Computed values

According to MACE-MPA-0+D3(BJ) (machine-learned potential), cubic KSF (Fm-3m, cubic) has a volume per atom of 15 A^3/atom. In the lab, it shows a volume of 14.99 Å³/atom (diffraction).
According to PBE+D3(BJ), rhombohedral Bi2Se3 (R-3m) (+2% biaxial strain in the (0001) plane) has a volume per atom of 29 A^3/atom. Experiment gives unstrained Bi2Se3 (R-3m) a volume of 28.38 Å³/atom (diffraction).
According to PBE, Ni1 Pt1 W2 (Pmmm, orthorhombic) (biaxially strained by +1.5% in the (001) plane) has a volume per atom of 15 A^3/atom.
At the LDA level, trirutile-type lithium hexafluorotitanate (under uniaxial strain of -1.5% in the [100] direction) shows a volume per atom of 10 A^3/atom. When unstrained Li2TiF6 (P42/mnm) is measured, the volume is 10.64 Å³/atom (diffraction).
At the vdW-DF level, Cu1 Ni1 Pd1 Sn1 (F-43m, cubic) (pressure: 2.5 GPa) shows a volume per atom of 16 A^3/atom.
At the PBE level, O3-NaScO2 (R-3m) (+3% biaxial strain in the (0001) plane) shows a volume per atom of 13 A^3/atom. Experimentally, unstrained NaScO2 (R-3m) has a volume of 11.77 Å³/atom (diffraction).
At the PBEsol level, In1 O6 Sc2 Y1 (R32, rhombohedral) (pressure: 4 GPa) shows a volume per atom of 12 A^3/atom.
According to revPBE, ordered Ba0.5Ca0.5NbO3 (P4/mmm, tetragonal) (biaxially strained by -4.5% in the (001) plane) has a volume per atom of 13 A^3/atom.